Simulation summary

- weberite-type Na2NiAlF7: PBE+U atomic volume 12.3 Å^3/atom
- YNbO4 (yttrium niobate) (No. 65), at 6 GPa: r²SCAN hole eff. mass (directional harmonic avg.) 2.155 m0
- h-BN (P63/mmc), -1.5% biaxial strain in the (0001) plane: r²SCAN (remark: doubtful) hole eff. mass (directional harmonic avg.) 0.960 m0
- Ru5Pt (No. 187): PET-OMAD-S (machine-learned potential) (remark: without LO-TO splitting) highest Γ-point phonon frequency 264 cm-1
- Sc2TiSiO7 (Cm), +0.5% uniaxial strain along [100]: MACE-MPA-0 (machine-learned potential) atomic volume 12.7 Å^3/atom
- Cs2GeCl6 (cesium hexachlorogermanate) (No. 225), under biaxial strain of -1.5% in the (001) plane: GGA-PBEsol volumetric mass density 3.500 g/cm^3, mean NN distance 2.589 Å, minimum first-shell distance around Cs 3.565 Å, d_max from Cs to its first coordination shell 3.613 Å, lattice strain perpendicular to the (001) planes 1.410 %; vs lab value: unstrained Cs2GeCl6 ((NH4)2PtCl6 type, Fm-3m): density = 3.45 g/cm³ (single crystal)
- 15R-silicon carbide (No. 160): DFT-LDA calculated lowest direct bandgap 3.276 eV; vs lab value: SiC (3C, F-43m): smallest direct gap = 5.8 eV (X5v-X1c critical point transition, assigned with band calculation, reflectivity)
- RuFe (No. 166): PET-OMat-S (machine-learned potential) (remark: not the ground state) lowest optical-branch frequency at the BZ center (negative for an imaginary mode) 108.9 cm-1
- Al4PN2Sb (No. 156): SevenNet-0 (machine-learned potential) lowest optical-branch frequency at the BZ center (negative for an imaginary mode) 34.12 cm-1
- Ca2FeSbO6 (No. 11), at 1.5 GPa: GGA-PBE (remark: not the ground state) cell length a 5.491 Å, cell length b 7.733 Å, c 5.643 Å, volumetric mass density 4.904 g/cm^3, mean NN distance 2.064 Å, minimum first-shell distance around Fe 1.985 Å
- ilmenite CdTiO3 (R-3), +2% biaxial strain in the (0001) plane, other dimensions held: GGA-PBEsol (remark: without LO-TO splitting) highest Γ-point phonon frequency 643 cm-1; vs lab value: unstrained CdTiO3 (R-3): highest zone-centre phonon = 694 cm⁻¹ (powder, Raman spectroscopy)
- SnO2 (tin dioxide) (No. 137), fixed ZrO2 cell: GGA-PBEsol stiffness matrix element C11 297.2 GPa, stiffness matrix element C12 258.5 GPa, stiffness matrix element C13 85.77 GPa, stiffness matrix element C33 301.5 GPa, stiffness matrix element C44 -5.49 GPa
- Pb2SnNb3O9 (No. 123), under +1.5% shear between [001] and [100]: WC density of states N(E) averaged over approximately E_F ± 0.4 eV 0.344 states/eV per atom
- Janus SnSSe (P3m1): PBE+D3(BJ) bulk modulus K 36 GPa
- Sn2NbSe3Te3 (No. 156): DFT-LDA density of states N(E) averaged over approximately E_F ± 0.2 eV 0.594 states/eV per atom
- Zr3Sn (No. 225), fixed Ti3Sn cell: GGA-PBE calculated electronic band gap 0.00 eV; vs lab value: unstrained Zr3Sn (A15, Pm-3n): band gap = 0 eV (a metal, no gap)
- In2AsSb (P3m1), at 1.5 GPa: r²SCAN atomic volume 30.9 Å^3/atom
- ZrSe2 (zirconium diselenide) (No. 164), uniaxial [11-20] strain of -1.5%: GFN1-xTB (tight binding) (remark: doubtful: it relaxed to a cell whose proportions differ from the given one's by over 8%) strain energy per atom 1.254 meV/atom, tension-positive uniaxial stress -1.106 GPa
- Ti2Mo2C3 (No. 160): PET-OMat-S (machine-learned potential) atomic volume 11.4 Å^3/atom
- Y2GeSnO7 (Cm): PET-OMat-S (machine-learned potential) atomic volume 15.3 Å^3/atom
- rock-salt NaF (Fm-3m), at 2 GPa: GGA-PBEsol atomic volume 12.1 Å^3/atom; vs lab value: NaF (Fm-3m) at ambient pressure: volume = 12.44 Å³/atom (303 K, diffraction)
- ScNbB4 (No. 47): MACE-MPA-0 (machine-learned potential) atomic volume 9.6 Å^3/atom
- Sr2Ag2CTe (No. 187): GGA-PBE (remark: doubtful) density of states N(E) averaged over approximately E_F ± 0.2 eV 0.056 states/eV per atom
- CdZnS2 (No. 115): GGA-PBEsol atomic volume 21.7 Å^3/atom